DFT results

* Ag1 Cd1 Na1 O4 Sn1 (I-4): r²SCAN effective mass of electrons 0.25 m_e
* Ag1 Ba1 Bi1 S2 Se1 (Pm): HSE avg. distance from Se to its 5 NNs 3.054 Å, avg. distance from S to its 5 NNs 2.918 Å
* ordered Cd0.2Zn0.8S0.8Se0.2 (R3m): PET-MAD-S 1.6 (machine-learned potential) Voigt–Reuss–Hill shear modulus 27.41 GPa, Young's modulus (Voigt–Reuss–Hill average) 72.45 GPa, elastic stiffness c11 104.6 GPa, elastic stiffness c12 50.24 GPa, elastic stiffness c13 41.94 GPa, elastic stiffness c33 133.8 GPa
* Cd1 Pb2 S1 Se2 (Imm2): r²SCAN (remark: without LO-TO splitting) top zone-centre optical mode 190 1/cm
* Cd1 Pb2 Se4 Sn1 (R-3m): GGA-PBEsol formation energy from the elements -0.50 eV/atom
* Bi1 Cs2 Li4 Sb1 (Pmm2): GGA-PBEsol Debye temperature (elastic) 161.7 K
* Bi2 Eu1 Li3 S6 (C2/m): GGA-PBEsol theoretical density 5.249 g/cm^3, average nearest-neighbor distance 2.669 Å, lattice parameter a 6.818 Å, lattice parameter b 11.83 Å, c 6.545 Å, cell angle beta (conventional cell) 110.2 deg
* Hf1 S1 Te1 (P63mc): HSEsol (remark: doubtful) theoretical VBM–CBM gap 0.27 eV
* C2 N1 Zr3 (I4/mmm): r²SCAN+rVV10+SOC N(E) within ~0.2 eV of EF 0.209 states/eV per atom
* NbAl (Fd-3m), on the lattice of WAl: GGA-PBEsol (remark: doubtful) mean Fermi speed 4.069 10⁵ m/s
* C1 Si6 Sn1 (P3m1): GGA-PBEsol V/N 19.0 A^3/atom
* ordered ZrPtSe3.5Te0.5 (P3m1), +0.5% uniaxial strain along [1-100]: DFT-LDA N(E) within ~0.4 eV of EF 0.271 states/eV per atom
* Hg1 Mn3 Se1 Te3 (P3m1), on the lattice of HgZn3SeTe3: GGA-PBEsol N(E) within ~0.2 eV of EF 0.520 states/eV per atom, spin polarization ratio near the Fermi energy -50.02 %, largest atomic spin magnetic moment 4.309 μ_B
* ZrGeO4 (zirconium orthogermanate) (Cmmm), -1.5% uniaxial strain along [100]: rigid-ion Morse (force field) V/N 11.0 A^3/atom; vs experiment: unstrained ZrGeO4 (I41/a): volume = 10.41 Å³/atom (diffraction)
* Ba3 In4 O9 (R-3): r²SCAN+rVV10 (remark: doubtful) directionally averaged hole effective mass (harmonic mean) 1.296 m_e
* Ba1 Mn2 Sb2 (I4/mmm), +2% uniaxial strain along [100]: HSE (remark: not the ground state) theoretical VBM–CBM gap 0.00 eV; vs experiment: unstrained Ba1 Mn2 Sb2 (tetragonal ThCr2Si2-type, I4/mmm): band gap = 0.41 eV (four-probe electrical resistivity)